Simulation summary

r2SCAN gives Y₃ScO₆ in No. 148 an average volume per atom of 14.1 Å³ per atom. r2SCAN gives Sr₃GaO in No. 221 an average volume per atom of 26.9 Å³ per atom. vdW-DF2 gives SrMgZrPt₂ in No. 119 an average volume per atom of 24.7 Å³ per atom. vdW-DF-cx gives tin(IV) selenide (SnSe₂) in No. 166 an average volume per atom of 27.4 Å³ per atom. In experiments on SnSe2 (P-3m1), the volume is 25.64 Å³/atom (diffraction). rVV10 predicts that Sb8Te3S9 in Pm has an average volume per atom of 27.9 Å³ per atom. PBEsol gives Mg5Hg3S8 in P3m1 an average volume per atom of 23.6 Å³ per atom. LDA predicts that NbPd in No. 51 has an average volume per atom of 15.5 Å³ per atom. HSE06 predicts that InAu2Bi in Pm (at 8 GPa) (remark: doubtful: it relaxed to a cell whose proportions differ from the given one's by over 8%) has an average volume per atom of 21.1 Å³ per atom. optB88-vdW predicts that InRhTe2 in R-3m has an average volume per atom of 30.4 Å³ per atom. PET-MAD-S 1.6+D3(BJ) (machine-learned potential) gives Bi₃InSe₃Te₃ in No. 160 an average volume per atom of 30.7 Å³ per atom. r2SCAN+D3(BJ) predicts that thortveitite-type In2Ge2O7 in C2/m has an average volume per atom of 12.9 Å³ per atom. Experiment gives In2Ge2O7 (C2/m) a volume of 12.54 Å³/atom (diffraction). HSE06 predicts that Mn₂FeCo₃Si₆ in No. 12 has an average volume per atom of 10.1 Å³ per atom.